{"formula": "Ga5As2Sb3", "sg": "I-4m2", "case": "+2.4% uniaxial strain along [110]", "xc": "DFT-HSE06", "average transverse strain [%]": -0.680}
{"formula": "Cu2 Ir3 Pd1", "sg": "#99", "xc": "PBEsol+DMFT", "theoretical E_gap [eV]": 0.00}
{"formula": "Ag1 Ni2 Sc3", "sg": "#123", "case": "under biaxial strain of +2.4% in the (100) plane, other dimensions fixed", "xc": "OFR2", "average DOS within approximately ±0.2 eV of the Fermi level [states/eV per atom]": 0.753}
{"formula": "Co1 Cu3", "sg": "#221", "xc": "DFT-HSE06", "bulk elastic modulus [GPa]": 128}
{"formula": "Cu1 F1 Se1 Sr1", "sg": "#129", "case": "under biaxial strain of +1.5% in the (001) plane, other dimensions fixed", "expt.": "Cu1 F1 Se1 Sr1 (P4/nmm): optical gap 2.8 eV (at an unstated temperature, by optical transmission, on a film)", "xc": "DFT-HSE06", "theoretical E_gap [eV]": 2.36}
{"formula": "C5 Mo2 Si2 Ta1", "sg": "#156", "xc": "DFT-PBEsol", "mean atomic volume [Å3/atom]": 11.9}
{"formula": "MoTe2", "case": "sheet, +0.8% biaxial strain in its plane", "xc": "mBEEF", "theoretical E_gap [eV]": 0.00}
{"formula": "lead metaantimonate (PbSb2O6)", "sg": "#162", "xc": "rSCAN", "directionally averaged hole effective mass (harmonic mean) [m_e]": 0.673}
{"formula": "CdZrO3", "sg": "Pnma", "case": "at 20 GPa", "xc": "DFT-HSE06", "mean atomic volume [Å3/atom]": 11.5}
{"formula": "Al2V3Mo2", "sg": "R-3m", "xc": "MACE-MPA-0 (machine-learned potential)", "mean atomic volume [Å3/atom]": 14.5}
{"formula": "RbKAgSb", "sg": "P-6m2", "xc": "SevenNet-l3i5 (machine-learned potential)", "E_f [eV per atom]": -0.32}
{"formula": "Mg3Pt2Sn4", "sg": "C2/m", "xc": "TPSS", "remark": "doubtful: it includes the strain energy of another functional's geometry", "E_f [eV per atom]": -0.37}
{"formula": "Co1 Fe1 Mn1 Ni1", "sg": "#119", "expt.": "Co1 Fe1 Mn1 Ni1 (Fm-3m): shear modulus 77 GPa (polycrystal)", "xc": "MACE-MPA-0 (machine-learned potential)", "VRH shear modulus G [GPa]": 75.65, "Young's modulus E in the Hill approximation [GPa]": 189.6, "c11 [GPa]": 175.7, "c12 [GPa]": 70.46, "c13 [GPa]": 123.1, "c33 [GPa]": 211.2}
{"formula": "Cu3Al", "sg": "P63/mmc", "expt.": "Cu3Al (phase not stated): formation enthalpy -16.8 kcal/mol (298 K)", "xc": "DFT-PBEsol", "E_f [eV per atom]": -0.20}
{"formula": "Br5 Cs2 O1 Ta1", "sg": "#107", "case": "pressurized to 1.5 GPa", "xc": "DFT-r2SCAN", "mean atomic volume [Å3/atom]": 31.6}
{"formula": "Hf1 S2 Te2 Zr1", "case": "sheet, +1.5% in-plane uniaxial strain perpendicular to the shortest lattice vector, other dimensions fixed", "xc": "r²SCAN+rVV10", "remark": "doubtful", "vacuum work function [eV]": 5.06}
{"formula": "Bi1 Sc4 Se3", "sg": "#139", "xc": "DFT-PBEsol", "E_f [eV per atom]": -1.39}
{"formula": "C1 In1 N1 Nb1", "sg": "#187", "xc": "PET-MAD-S 1.6 (machine-learned potential)", "remark": "without LO-TO splitting", "ω_max(Γ) [cm⁻¹]": 720}
{"formula": "Ni1 O6 Sr2 Ta1", "sg": "#225", "case": "ferromagnetic order", "xc": "LDA+U", "magnetization M [μB per atom]": 0.10}
{"formula": "In4 Sb3 Se1", "sg": "#65", "xc": "DFT-r2SCAN", "mass per unit volume [g cm⁻³]": 6.840, "mean NN distance [Å]": 3.008, "a-axis length [Å]": 8.604, "cell length b [Å]": 12.06, "c [Å]": 4.228, "average of the 6 shortest interatomic distances from the In site [Å]": 3.016}
{"formula": "Ag1 Br1 Pb1 Se1", "sg": "#129", "xc": "rVV10", "remark": "without LO-TO splitting", "ω_max(Γ) [cm⁻¹]": 166}
{"formula": "Fe3 Ir1 N1", "sg": "#221", "xc": "HSE12s", "magnetization M [μB per atom]": 2.15}
{"formula": "Co3 Ta4", "sg": "#191", "xc": "MACE-MPA-0 (machine-learned potential)", "remark": "without LO-TO splitting", "ω_max(Γ) [cm⁻¹]": 258}
{"formula": "La2 Ni1 O4", "sg": "#64", "case": "pressurized to 10 GPa", "xc": "DFT-r2SCAN", "magnetization M [μB per atom]": 0.28}